Within LAK, L12 Fe3Ga (No. 221) (-0.8% uniaxial strain along [001]) is found to have a magnetization M of 1.87 μB/atom.

Within DFT (LDA), Co2AlPb2 (P-3m1) (-1% biaxial strain in the (0001) plane) is found to have a density of electronic states g(E) within roughly 0.2 eV on either side of the Fermi level of 0.839 states/eV per atom, a strain energy Es of 2.117 meV/atom and a mean in-plane stress σ∥ (positive = tensile) of -1.640 GPa.

ThTi2O6 (C2/m) (+2% uniaxial strain along [001]) was studied in DFT-r2SCAN (remark: doubtful), where its electron effective mass m* equals 1.90 mₑ.

CaAg2GeO4 (I-42m) was studied in MACE-MPA-0 (machine-learned potential) (remark: without LO-TO splitting), where its highest phonon wavenumber at q = 0 (without LO–TO splitting) equals 665 cm-1.

gallium monophosphide (No. 194) was studied in DFT (LDA) (remark: doubtful: it includes the strain energy of another functional's geometry), where its total energy per atom referenced to the zinc-blende (B3) structure equals 391.3 meV/atom.

In experiments on GaN (F-43m), the electronic permittivity is 5.3 (zincblende, 300 K) and the refractive index is 2.312 (cubic, extrapolated to infinite wavelength). zincblende gallium mononitride (No. 216) was studied in DFT-PBE, where its mean electronic dielectric constant ε∞ equals 6.161, its mean long-wavelength refractive index equals 2.482 and its birefringence (ne − no) equals 0.000.

SrMnPb2 (No. 139) (on the lattice of SrMnSn2) was studied in DFT (LDA), where its magnetization M equals 0.67 μB/atom.

When CuCl (P63mc) is measured, the volume is 21.25 Å³/atom (diffraction). wurtzite copper monochloride was studied in CHGNet 0.3.0+D3(BJ) (machine-learned potential), where its atomic volume equals 18.7 Å^3/atom.

Within PBE+D3(BJ), NbSnS4 (P-3m1) is found to have an atomic volume of 20.3 Å^3/atom.

AlBNSb (P-6m2) was studied in vdW-DF-C09, where its atomic volume equals 16.5 Å^3/atom.

Li2MnTa3O8 (No. 160) was studied in DFT-PBE, where its density of electronic states g(E) within roughly 0.4 eV on either side of the Fermi level equals 0.288 states/eV per atom, its spin polarisation in the vicinity of the Fermi level equals 6.33 % and its highest spin magnetic moment among all atomic sites equals 3.639 Bohr magnetons.

Within DFT-PBE, Cr3Ga2C (No. 213) is found to have a magnetization M of 0.56 μB/atom.

ordered Si0.375Ge0.625 (No. 8) (+1.5% biaxial strain in the (001) plane) was studied in PBE0, where its computed direct gap Eg,dir equals 1.365 eV.

Sn4ZrSe9Te (No. 156) was studied in PBE+D3(BJ), where its E_f equals -0.53 eV atom⁻¹.

Within DFT-PBE, RbOs2S6 (No. 227) is found to have an E_f of -0.08 eV atom⁻¹.

Within PET-MAD-S 1.6 (machine-learned potential), In4Al3P7 (No. 160) is found to have an atomic volume of 23.4 Å^3/atom.

PtGa4 (No. 69) was studied in DFT-PBE, where its atomic volume equals 19.4 Å^3/atom.

Within PET-OMat-S (machine-learned potential), Fe5TiO8 (No. 166) (remark: not the ground state) is found to have an atomic volume of 11.3 Å^3/atom.

When ZnSe (F-43m) is measured, the electronic permittivity is 5.75 (286 K) and the refractive index is 2.66 (at 588 nm). Within DFT-PBEsol, zinc monoselenide (remark: doubtful) is found to have a mean electronic dielectric constant ε∞ of 7.474 and a mean long-wavelength refractive index of 2.734.

When Sr2NiTeO6 (C2/m) is measured, the band gap is 3.71 eV (powder, 298 K, diffuse reflectance). Sr2NiTeO6 (No. 87) was studied in LDA (VWN) (remark: not the ground state), where its computed Eg equals 0.00 eV.

In experiments on Co (Fm-3m), the volume is 11.13 Å³/atom (291 K, diffraction). Within WC, fcc cobalt metal is found to have an atomic volume of 10.5 Å^3/atom.

Within DFT-PBEsol, CoNiCu2 (R-3m) is found to have an E_f of 0.08 eV atom⁻¹.

In the lab, HfSiO4 (amorphous) shows a band gap of 6.0 eV. Within PW91, hafnium(IV) silicate (No. 216) is found to have a computed Eg of 5.12 eV.

ordered Hf0.75Zr0.25O2 (No. 1) (-0.75% biaxial strain in the (001) plane) was studied in DFT-r2SCAN, where its hole eff. mass (directional harmonic avg.) equals 1.976 mₑ, its strain energy Es equals 1.958 meV/atom and its mean in-plane stress σ∥ (positive = tensile) equals -3.443 GPa.

Within DFT-PBE, Pb2HfTiO6 (No. 99) is found to have a computed Eg of 2.45 eV.

orthorhombic magnesium silicon nitride was studied in DFT-r2SCAN, where its electron effective mass m* equals 0.36 mₑ.

ordered ZnS0.8Se0.2 (No. 119) was studied in Stillinger-Weber (force field), where its atomic volume equals 20.4 Å^3/atom.

ordered MnS0.5Te0.5 (No. 166) was studied in DFT-r2SCAN (remark: not the ground state), where its magnetization M equals 2.35 μB/atom.

Within PET-OMAD-S (machine-learned potential), Na2CuClBr2 (No. 156) (remark: without LO-TO splitting) is found to have a highest phonon wavenumber at q = 0 (without LO–TO splitting) of 230 cm-1.

Cd2SbBr (No. 156) was studied in DFT-PBE, where its atomic volume equals 37.2 Å^3/atom.

SiC5 (No. 156) was studied in DFT-r2SCAN, where its E_f equals 0.38 eV atom⁻¹.

Within DFT (LDA), Ta3WS8 (No. 44) (+1.2% biaxial strain in the (010) plane) is found to have an atomic volume of 17.6 Å^3/atom.